Simulation summary

| compound | space group | case | method | average volume per atom [A^3/atom] | experimental value |
|---|---|---|---|---|---|
| B2 VRu | - | under 4 GPa pressure | HSE06 | 12.9 | VRu (Pm-3m) at ambient pressure: volume = 13.37 Å³/atom (diffraction) |
| Al4PAs3 | Amm2 | - | rSCAN | 22.3 | - |